SrNbS3 (Pm-3m) by HSE06 => cell volume per atom 22.3 Å3/atom
orthorhombic U2TlSe6 (Immm), +1.2% biaxial strain in the (001) plane by CHGNet 0.3.0 (machine-learned potential) (remark: doubtful: it relaxed to a cell whose proportions differ from the given one's by over 8%) => cell volume per atom 27.7 Å3/atom [experiment: unstrained U2TlSe6 (Immm): volume = 26.97 Å³/atom (100 K, diffraction)]
tetragonal Ca2Ir3As4 (P4mm), +0.75% uniaxial strain along [001] by PET-MAD-S 1.6 (machine-learned potential) => cell volume per atom 19.1 Å3/atom
tetragonal Co2MnGa (P4/mmm), P4/mmm order with 33% unlike pairs by PBEsol => cell volume per atom 11.3 Å3/atom
cubic Eu2AuGe (Fm-3m) by PET-OMat-S (machine-learned potential) => cell volume per atom 26.0 Å3/atom
rhombohedral Nb2Co3Zn2 (R-3m), spins ferromagnetic by r²SCAN => cell volume per atom 14.0 Å3/atom
rhombohedral MgCd6S3Se4 (R3m) by r²SCAN => cell volume per atom 21.5 Å3/atom
monoclinic FePTe (P21/c) by PET-OMat-S (machine-learned potential) => cell volume per atom 16.7 Å3/atom